DFT results

Calculations on YScAg₄ (C2/m, monoclinic) (+1% (010) biaxial strain) with HSE06 yield an atomic volume of 20.4 Å^3/atom.
Calculations on Hg₃STe₂ (C2, monoclinic) with PET-MAD-S 1.6 (machine-learned potential) yield an atomic volume of 31.0 Å^3/atom.
Calculations on Mo₂Ru₃Cu₂Rh (Amm2, orthorhombic) with r2SCAN+SOC yield an atomic volume of 13.6 Å^3/atom.
With LDA, we obtain for KGaSSe (C2/m, monoclinic) an atomic volume of 24.5 Å^3/atom.
Calculations on BaSr3Cl4I4 (I4mm) with r2SCAN+SOC yield an atomic volume of 36.9 Å^3/atom.
Calculations on galena (PbS) (+0.5% uniaxial strain parallel to [110]) with r²SCAN yield an atomic volume of 26.7 Å^3/atom. As measured, unstrained PbS (Fm-3m) has a volume of 26.15 Å³/atom (diffraction).
With LDA, we obtain for Al₃PSb₂ (P3m1, trigonal) an atomic volume of 25.4 Å^3/atom.
Calculations on SnTaAsO₆ (P312, trigonal) with PBEsol yield an atomic volume of 11.8 Å^3/atom.
With LDA, we obtain for MgAg₂PbSe₄ (I4̄2m, tetragonal) an atomic volume of 26.7 Å^3/atom.
With r2SCAN+D3(BJ)-ATM, we obtain for BaSrTi₂N₄ (I4̄, tetragonal) an atomic volume of 16.2 Å^3/atom.
With r²SCAN, we obtain for Zr₂Zn₂AlIn₃ (Fmmm, orthorhombic) an atomic volume of 19.2 Å^3/atom.
With PBEsol, we obtain for Li2BaCaAs2 (P-3m1) an atomic volume of 22.9 Å^3/atom.
Calculations on Pb₂TeSe₆ (C2/m, monoclinic) with LDA yield an atomic volume of 25.7 Å^3/atom.
With PET-OMat-S (machine-learned potential), we obtain for Mg₂ScCu (I4/mmm, tetragonal) an atomic volume of 19.7 Å^3/atom.
Calculations on BaMgAl₃ (I4̄m2, tetragonal) (-1% uniaxial strain parallel to [100]) with SevenNet-l3i5 (machine-learned potential) yield an atomic volume of 25.0 Å^3/atom.
Calculations on RbCdClBr2 (P21/m) (-0.75% biaxial strain in the (001) plane) with PBEsol yield an atomic volume of 31.4 Å^3/atom.
Calculations on RbPt2Se3 (R-3m) with LDA yield an atomic volume of 25.4 Å^3/atom.
With SevenNet-0 (machine-learned potential), we obtain for CaPdF₅ (C2/c, monoclinic) an atomic volume of 16.0 Å^3/atom.
Calculations on HfV₂C₂ (R3̄m, rhombohedral) with PBEsol yield an atomic volume of 11.4 Å^3/atom.
Calculations on Sr2IrAgC (P4/mmm) with r2SCAN+SOC yield an atomic volume of 23.4 Å^3/atom.
Calculations on beta-MoB (Cmcm) (+2.4% biaxial strain in the (100) plane) with r²SCAN yield an atomic volume of 10.6 Å^3/atom. In experiments on unstrained MoB (I41/amd), the volume is 10.23 Å³/atom (diffraction).
Calculations on α-OsP4 (P21/c) with PET-OMAD-S (machine-learned potential) yield an atomic volume of 15.3 Å^3/atom.
Calculations on TiPtPd (P4/nmm) with MACE-MPA-0 (machine-learned potential) yield an atomic volume of 15.8 Å^3/atom.
Calculations on CdPbSeTe (P3m1, trigonal) (at a pressure of 3 GPa) with rVV10 yield an atomic volume of 31.9 Å^3/atom.
Calculations on Ti4NiZn (P4/mmm) with r2SCAN+rVV10 yield an atomic volume of 15.1 Å^3/atom.
Calculations on Al3P2As (I-4m2) (+0.5% biaxial strain in the (001) plane) with SCAN yield an atomic volume of 21.3 Å^3/atom.
With PBEsol, we obtain for InMoO4F (C2/m) an atomic volume of 17.5 Å^3/atom.
With SevenNet-l3i5 (machine-learned potential), we obtain for W₃Ag (Pm3̄m, cubic) an atomic volume of 16.5 Å^3/atom.
With r²SCAN, we obtain for cubic Laves phase TaCr₂ (+0.75% (111) biaxial strain) an atomic volume of 13.8 Å^3/atom. In experiments on unstrained TaCr2 (P63/mmc), the volume is 14.11 Å³/atom (diffraction).
Calculations on ScZrNi2 (Fm-3m) with r²SCAN yield an atomic volume of 16.0 Å^3/atom.
With r²SCAN, we obtain for FrPtH (Cmcm, orthorhombic) an atomic volume of 27.3 Å^3/atom.
Calculations on Zr2HfGa5 (I4mm) with PBEsol yield an atomic volume of 17.4 Å^3/atom.